First-principles data

DFT (PBEsol) gives YSc4N5 (I4/m) (-1% biaxial strain in the (110) plane) (remark: without LO-TO splitting) a highest zone-center phonon frequency of 574 cm⁻¹.
MACE-MPA-0 (machine-learned potential) gives tetragonal YSc₄AlN₆ (P4mm, #99) (remark: without LO-TO splitting) a highest zone-center phonon frequency of 699 cm⁻¹.
DFT (PBEsol) predicts that vacancy-ordered double perovskite Rb₂SnBr₆ (Fm3̄m, #225) (with the lattice vectors of Cs₂SnBr₆) (remark: without LO-TO splitting) has a highest zone-center phonon frequency of 206 cm⁻¹.
DFT (PBE) predicts that NbAs (I41md) (remark: without LO-TO splitting) has a highest zone-center phonon frequency of 261 cm⁻¹. As measured, it has a highest zone-centre phonon of 268 cm⁻¹ (at room temperature, by Raman spectroscopy, on a single crystal).
DFT (PBEsol) gives a sheet of ReSeTe (remark: without LO-TO splitting) a highest zone-center phonon frequency of 262 cm⁻¹.
GFN1-xTB (tight binding) gives tetragonal ordered Si₀.₅Ge₀.₂₅Sn₀.₂₅ (P4̄m2, #115) (remark: without LO-TO splitting) a highest zone-center phonon frequency of 351 cm⁻¹.
DFT (PBE) gives ZrPtSi (F-43m) (remark: without LO-TO splitting) a highest zone-center phonon frequency of 256 cm⁻¹.
SevenNet-l3i5+D3(BJ) (machine-learned potential) gives PbSnO2 (P4mm) (remark: without LO-TO splitting) a highest zone-center phonon frequency of 426 cm⁻¹.
MACE-MPA-0 (machine-learned potential) predicts that HfNbC2 (P-6m2) (remark: without LO-TO splitting) has a highest zone-center phonon frequency of 608 cm⁻¹.
MACE-MPA-0 (machine-learned potential) predicts that monoclinic MnFe₄Ni₅ (P2/m, #10) (remark: without LO-TO splitting) has a highest zone-center phonon frequency of 260 cm⁻¹.
DFT (r2SCAN) gives rock-salt MgSe (Fm3̄m, #225) (remark: without LO-TO splitting) a highest zone-center phonon frequency of 184 cm⁻¹.
PBE+D3(BJ) gives hexagonal ordered AlSe₀.₅S₀.₅ (P6̄m2, #187) ((0001) biaxial strain, ε_∥ = -2.25%, ε_⊥ = 0) (remark: without LO-TO splitting) a highest zone-center phonon frequency of 499 cm⁻¹.
SevenNet-0 (machine-learned potential) gives monoclinic MgSiO₃ (Cm, #8) (remark: doubtful: it relaxed to a cell whose proportions differ from the given one's by over 8%; without LO-TO splitting) a highest zone-center phonon frequency of 989 cm⁻¹. In the lab, MgSiO3 (R-3) shows a highest zone-centre phonon of 802 cm⁻¹ (powder, 293 K, Raman spectroscopy).
DFT (LDA) predicts that orthorhombic ordered Sn₀.₂₅Si₀.₇₅ (Fmm2, #42) (strained +3.6% in shear between [100] and [001]) (remark: without LO-TO splitting) has a highest zone-center phonon frequency of 482 cm⁻¹.
PET-MAD-S 1.6+D3(BJ) (machine-learned potential) gives rhombohedral Zr₃Si₃N₈ (R3̄m, #166) (remark: without LO-TO splitting) a highest zone-center phonon frequency of 911 cm⁻¹.
DFT (r2SCAN) gives CsCl-type TmCd (remark: without LO-TO splitting) a highest zone-center phonon frequency of 111 cm⁻¹.
DFT (PBE) gives a free-standing 2D crystal of InTe (isotropic in-plane strain of -1%) (remark: without LO-TO splitting) a highest zone-center phonon frequency of 198 cm⁻¹.
DFT (LDA) gives B2 NiAl (Pm3̄m, #221) (+2% strain along [111], no Poisson relaxation) (remark: without LO-TO splitting) a highest zone-center phonon frequency of 309 cm⁻¹.
MACE-MPA-0 (machine-learned potential) gives trigonal MgAl₂HfO₆ (P3̄m1, #164) (remark: without LO-TO splitting) a highest zone-center phonon frequency of 876 cm⁻¹.
DFT (PBEsol) predicts that Be3ZnSe4 (R3m) (on the lattice of Be3ZnS4) (remark: without LO-TO splitting) has a highest zone-center phonon frequency of 669 cm⁻¹.
PET-OMAD-S (machine-learned potential) predicts that hexagonal Re₃N₂S₃ (P6̄2m, #189) (remark: without LO-TO splitting) has a highest zone-center phonon frequency of 513 cm⁻¹.
DFT (PBEsol) predicts that Cu3TeS3Cl (R3m) (+3% biaxial strain in the (0001) plane) (remark: without LO-TO splitting) has a highest zone-center phonon frequency of 326 cm⁻¹. Measurements on unstrained Cu3TeS3Cl (R3m) find a highest zone-centre phonon of 359 cm⁻¹ (powder, Raman).
DFT (PBEsol) gives fluorite-type PtAl₂ (Fm3̄m, #225) (with the lattice vectors of PtGa₂) (remark: without LO-TO splitting) a highest zone-center phonon frequency of 290 cm⁻¹.
DFT (PBEsol) predicts that tetragonal CuO (P4₂/mmc, #131) (remark: doubtful; without LO-TO splitting) has a highest zone-center phonon frequency of 538 cm⁻¹. In the lab, CuO (monoclinic tenorite, C2/c) shows a highest zone-centre phonon of 633.5 cm⁻¹ (powder, in situ Raman).